Computed values

We ran LDA on Al5MoRh4 (P4/mmm) and found that its density of states within about 0.2 eV of the Fermi level is 0.517 states/eV per atom and its largest spin moment on one atom is 0.000 μB. We ran r2SCAN on Sn3SeTe2 (P-3m1) and found that its volume is 31 Å³/atom. When Pt3Ir3Cr2 (Fmmm) (on the lattice of Cr2Co3Ir3) is calculated with HSE06 (remark: doubtful: it relaxed to a cell whose proportions differ from the given one's by over 8%), the density of states within about 0.2 eV of the Fermi level is 0.564 states/eV per atom, the spin polarisation near the Fermi level is 45.75 % and the largest spin moment on one atom is 2.973 μB. We ran HSE06 on Zr4C2PSe (P-6m2) (remark: without LO-TO splitting) and found that its highest zone-center phonon frequency is 535 cm-1. We ran vdW-DF3-opt2 on C16H12O2Se9 (P-1) (remark: doubtful) and found that its mean electron effective mass is 6.08 m_e. When Al3Ga4P4As3 (Imm2) is calculated with LDA, the mean electron effective mass is 0.36 m_e. When C3H4I2O2 (P21/c) (at 0.5 GPa) is calculated with HSE06+D3, the longest distance from I to its first shell of neighbours is 2.139 Å and the change in volume is -5.684 %. When Zn3Nb4 (P6/mmm) is calculated with PET-OMAD-S (machine-learned potential), the formation energy is -0.1 eV/atom. We ran SCAN on InAlSbAs (P3m1) (remark: doubtful: the gap is so narrow that the bands may be inverted) and found that its mean electron effective mass is 0.04 m_e. We ran r2SCAN+D3(BJ) on InTe (Fm-3m) (-2% uniaxial strain along [110]) and found that its volume is 29 Å³/atom. When unstrained InTe (Fm-3m) is measured, the volume is 29.22 Å³/atom (diffraction). We ran HSE06+D3 on C3H9ClSi (P21/m) (+1% biaxial strain in the (100) plane) and found that its lattice constant a is 6.241 Å, its lattice constant b is 7.697 Å, its lattice constant c is 6.626 Å, its density is 1.134 g/cm³, its mean distance to the nearest neighbour is 1.218 Å and its shortest distance from Cl to its first shell of neighbours is 2.100 Å. Experiment gives C3H9ClSi (P21/m) a = 6.292, b = 7.735, c = 6.745 Å (single crystal, 157 K, single-crystal X-ray diffraction, on the paper's own axes). We ran r2SCAN on In3Ga9N2 (P-3m1) and found that its density is 6.531 g/cm³, its mean distance to the nearest neighbour is 2.256 Å, its lattice constant a is 6.313 Å, its lattice constant c is 7.365 Å and its mean distance from the Ga site to its first shell of neighbours is 2.400 Å.